When a V_Se^0 center in SnTiS3Se in P3m1, #156 (calculated in a cell of 24 atoms) is calculated with PBE+D3(BJ), the mean outward shift of the defect site's first shell of neighbours is -0.055 Å and the largest shift of a host atom is 0.608 Å. When MoHfP (10-10) in P-62m, #189 (18.0 Å thick layer) is calculated with PBE, the work function is 3.9 eV. We ran PBEsol on a V_Sn^0 center in Si2GeSn in R3m, #160 (calculated in a cell of 28 atoms) and found that its mean outward shift of the defect site's first shell of neighbours is -0.558 Å and its largest shift of a host atom is 0.735 Å. We ran MACE-MPA-0 (machine-learned potential) on Al2YInN4 in P3m1, #156 and found that its volume is 14 Å³/atom. When an As_i^0 center in As2Sb2SeTe5 in Cm, #8 (30-site supercell, all Δμ = 0 relative to the elemental phases) is calculated with PBE, the formation energy is 1.3 eV. We ran AM05 on ScS in R-3m, #166 (+3% biaxial strain in the (111) plane) and found that its density of states within about 0.4 eV of the Fermi level is 0.547 states/eV per atom. When NiCoFe2B2 (110) in Fmm2, #42 (3.6 Å thick layer) is calculated with PBE (remark: doubtful: it includes the strain energy of another functional's geometry), the surface energy is 2.5 J/m2. We ran HSE06@PBE on a sheet of 4H-GaSe (1-layer) and found that its ionization energy is 6.2 eV. Experiment gives GaSe (P-6m2) an ionisation energy of 5.4 eV (ultraviolet photoemission in ultrahigh vacuum). When an As_Sn^0 center in chalcopyrite SnCdAs2 (32-site supercell, all Δμ = 0 relative to the elemental phases) is calculated with PBEsol, the formation energy is 1.1 eV. When the (010) surface of Li2LuBiS4 in C2/m (9.6 Å film) is calculated with PW91, the electron affinity is 3.7 eV. When Ti2GeSi3 (001) in P2/c, #13 (6.4 Å thick layer) is calculated with PBEsol, the mean distance to the nearest neighbour is 2.542 Å, the distance between the film's outermost nuclei is 4.707 Å and the shortest distance between two atoms is 2.482 Å. When Ru2WZr3Si3 (010) in Amm2, #38 (5.9 Å thick layer) is calculated with PBE, the surface energy is 2.5 J/m2. We ran LDA on a V_Ti^0 center in C49 TiSi2 (calculated in a cell of 30 atoms) and found that its density of states within about 0.4 eV of the Fermi level is 0.282 states/eV per atom. We ran r2SCAN on Ni substituting for Co in TiTaRuCo in P4mm (25% Ni) and found that its density of states within about 0.4 eV of the Fermi level is 0.580 states/eV per atom, its spin polarisation near the Fermi level is 27.82 %, its net spin moment of the cell is 4.423 μB and its largest spin moment on one atom is 1.563 μB. When tetragonal LaC2 (100) in I4/mmm, #139 (3.9 Å thick layer) is calculated with PBEsol, the mean distance to the nearest neighbour is 1.726 Å, the distance between the film's outermost nuclei is 2.017 Å and the shortest distance between two atoms is 1.300 Å. When a V_Ga^0 center (site 2 of 2) in AlGa4YN6 in Cm, #8 (calculated in a cell of 36 atoms) is calculated with optB88-vdW, the net spin moment of the cell is 3 μB and the largest spin moment on one atom is 0.615 μB.